Measurements on CaSnO3 (R-3) find a volume of 13.29 Å³/atom (diffraction). Calculations on CaSnO3 (space group R-3) with PET-MAD-S 1.6 (machine-learned potential) yield a mean atomic volume of 13.4 Å^3/atom.

Calculations on Ni6CrO8 (space group R-3m) with PBE+U yield a largest local spin magnetic moment μ_spin of 2.070 μB.

Calculations on a sheet of Hf2ZrS2Se4 (+2.25% uniaxial strain in its plane, at right angles to a shortest lattice vector, other dimensions held) with DFT (PBEsol) yield a theoretical minimum direct energy gap of 1.251 eV.

With r2SCAN meta-GGA, we obtain for rhombohedral Ti4Co7Ge3Si3 (space group R3m, no. 160) (biaxially strained by -2% in the (0001) plane) a mean atomic volume of 12.1 Å^3/atom.